We ran our DFT code (PBEsol) on Al2O3: α-Al2O3 with 1 C, 1 N and 1 H added, and 1 Al removed, in charge state −1, structure ead434 and found that its energy from the start is -0.89 eV.
When Zr3Ga9H (P-3m1) is calculated with DFT-r2SCAN, the net moment is 0.00 μB/atom.
We ran DFT-PBE on Cr3Si-type Nb3Al and found that its energy of formation is -0.18 eV/atom. In the lab, Nb3Al (Pm-3n) shows a formation enthalpy of -77 kJ/mol (powder, 298 K, Knudsen effusion vapour pressure).
We ran DFT (LDA) on InAlTeO6 (P312) and found that its net moment is 0.00 μB/atom.
We ran r2SCAN+rVV10 on tetragonal GaAlSb2 (I-42d, no. 122) and found that its net moment is 0.00 μB/atom.
We ran HSE (33% exact exchange) defect energies in mass action on SnO, doped with 10^17.5 cm⁻³ Tl, grown at 400 °C with anion share 1 (remark: an upper limit) and found that its log10 of the compensating charge per cm³ is 12.
We ran VASP (PBE-TS) on LAU-type AlAsO4 at 380 K and 3 bar (5% Cl2 in N2) and found that its selectivity is 238.
When a (001) slab of tetragonal LiBaPt (P4/nmm, no. 129) is calculated with r2SCAN+rVV10, the surface energy is 0.48 J/m2.
We ran DFT-r2SCAN on tetragonal HgBe14S15 (I-4, no. 82) and found that its volume is 15.1 Å³/atom.
We ran r2SCAN+D4 on alpha-HfNI and found that its volume is 24.1 Å³/atom.
When the Pt3Sn/Ru/Pt(111) slab strained by −2% and held at 100 °C is calculated with RPBE energies in a Boltzmann average over cells with 0 to 3 CO, the CO coverage is 0.00 ML.
When tetragonal ThPa4 (P4/nmm, no. 129) is calculated with DFT-r2SCAN, the calculated band gap is 0.00 eV.
We ran DFT-HSE06 on orthorhombic BaCaSi (Pnma, no. 62) and found that its calculated least direct gap is 0.66 eV.
We ran RPBE on a (10-10) slab of hexagonal SrNi3Zn2 (P6/mmm, no. 191) and found that its barrier to splitting gaseous NH3 in RPBE is 0.20 eV, its barrier to splitting adsorbed NH3 in RPBE is 0.64 eV, its transition-state energy for splitting NH3 in RPBE is 0.20 eV, its adsorption energy of whole NH3 in RPBE is -0.45 eV and its energy of NH3's fragments side by side in RPBE is -1.15 eV.
We ran DFT-r2SCAN on the (111) surface of SrCaPd2 (Fm-3m) and found that its surface energy is 0.79 J/m2.
We ran DFT-HSE06 on rhombohedral Ca2BiBr (R-3m, no. 166) and found that its calculated band gap is 1.08 eV.
We ran HSE (33% exact exchange) with charged-cell correction on GaP grown in a hydrogen ambient (10^−1.5 bar, 800 °C, anion share 0.5) with Zn at a doping level of 10^18.3 cm⁻³ and given a post-growth anneal at 625 °C and found that its acceptor level is 0.0474 eV.
When V2Si (I422) is calculated with DFT-r2SCAN, the energy of formation is -0.45 eV/atom.
When NaTi3P4 (R-3m) is calculated with DFT-r2SCAN, the net moment is 0.00 μB/atom.
We ran DFT-r2SCAN on stillwellite-type CaBPO5 and found that its energy of formation is -2.87 eV/atom.
When tetragonal NdRh4Ga4 (P4/nmm, no. 129) is calculated with DFT-r2SCAN, the volume is 16.2 Å³/atom.
When AlHF2 (C2) is calculated with r2SCAN+rVV10, the energy of formation is -2.60 eV/atom.
When a (10-11) slab of hexagonal PtB (P6_3/mmc, no. 194) is calculated with DFT-PBE, the surface energy is 0.25 J/m2.
We ran DFT-HSE06 on tetragonal CuAlGeSe4 (I-4, no. 82) and found that its calculated band gap is 2.05 eV. Measurements on CuAlGeSe4 (tetragonal) find a band gap of 2.34 eV.